Crystal, Space group, System, observed, Method, Result
orthorhombic Al₂CaSe₄, "Cccm, No. 66", -, -, r2SCAN with independent particles and G0W0's gap, electronic contribution to the relative permittivity at the independent-particle level 5.07; Abbe value 21.7; variation of the optical absorption onset with polarisation 0.10 eV; linear absorption coefficient at a wavelength of 230 nm 27.35 per μm
PdGaAl, Pnma, -, -, r2SCAN meta-GGA, net magnetization 0.00 μB per atom
Y5GeSi2, Cmcm, -, -, r2SCAN+rVV10, density ρ 4.82 g/cc; decomposition energy (negative if stable) 0 meV/atom; atomisation energy per atom 5.28 eV atom⁻¹; DOS(EF) 0.50 per eV per atom
cubic BiPdLi, "F4̄3m, No. 216", -, -, anisotropic Eliashberg theory in PBEsol, anisotropic Eliashberg Tc 0.9 K
rhombohedral Y₂P, "R3̄m, No. 166", -, -, r2SCAN meta-GGA, net magnetization 0.00 μB per atom
rhombohedral Hg₂Pd₃O₂, "R3̄m, No. 166", -, -, r2SCAN meta-GGA, formation energy from the elements -0.34 eV atom⁻¹
SrPt2Ga2, P4/nmm, -, -, r2SCAN meta-GGA, net magnetization 0.00 μB per atom
hexagonal AlLuCO, "P6₃mc, No. 186", temperature: 300, -, r2SCAN meta-GGA, "κL along the highest-κ direction at 300 K (r2SCAN, BTE) 23.19 W/(m·K); 300 K lattice thermal conductivity (LTC) in the lowest-κ direction from r2SCAN Boltzmann transport calculations 18.91 W/(m·K); ratio of largest to smallest principal lattice thermal conductivity at 300 K from the phonon Boltzmann equation at the r²SCAN level 1.23; average lattice thermal conductivity κL at 300 K without isotope scattering (Boltzmann transport equation, r2SCAN) 21.79 W/(m·K); mean relative spectral width of the phonon modes at 300 K from Boltzmann transport theory at the r²SCAN level 1.1 %; relative coherence contribution to the lattice thermal conductivity at 300 K (BTE, r2SCAN) 0.0 %"
LaCdSbO, P4/nmm, -, -, r2SCAN meta-GGA, density ρ 6.98 g/cc; decomposition energy (negative if stable) -44 meV/atom; atomisation energy per atom 4.52 eV atom⁻¹
Th3As4, I-43d, "temperature: 600, bands: hse06, carriers: holes, doping: 19", -, "AMSET without the carriers' screening of phonons (r2SCAN's bands fitted to HSE06's, with spin-orbit coupling)", p-type carrier mobility at 600 K computed with AMSET 45 cm² V⁻¹ s⁻¹; hole mobility μh at 600 K along the second-highest-mobility axis (AMSET) 45 cm² V⁻¹ s⁻¹; Fröhlich scattering fraction for holes in the impurity-free crystal at 600 K 94 %; intrinsic hole–polar-phonon scattering rate at 600 K 60.1 per ps; hole drift mobility μ computed using AMSET at a carrier density of 10¹⁹ cm⁻³ and 600 K 41 cm² V⁻¹ s⁻¹; AMSET-predicted p-type electrical conductivity at a carrier density of 10¹⁹ cm⁻³ and T = 600 K 67 S/cm
orthorhombic PbHgNa₂, "Cmcm, No. 63", -, -, r2SCAN meta-GGA, formation energy from the elements -0.24 eV atom⁻¹
cubic Pd₃MgH, "Pm3̄m, No. 221", -, -, "PBEsol, Reuss's bound at 300 K", Reuss lower bound on the bulk modulus at T = 300 K from GGA-PBEsol 141 GPa
CrB-type calcium monosilicide, "Cmcm, No. 63", -, volume 24.22 Å³/atom (diffraction), r2SCAN+rVV10, atomic volume 23.5 Å3/atom
cubic CuLi₂Si, "F4̄3m, No. 216", -, -, DFT (PBEsol), net magnetization 0.00 μB per atom
trigonal PdK₂C₂, "P3̄m1, No. 164", -, -, r2SCAN meta-GGA, density ρ 2.91 g/cc; decomposition energy (negative if stable) -25 meV/atom; atomisation energy per atom 4.27 eV atom⁻¹
orthorhombic NbO₂I, "Pnma, No. 62", -, -, HSE06 hybrid DFT, calculated E_gap 1.67 eV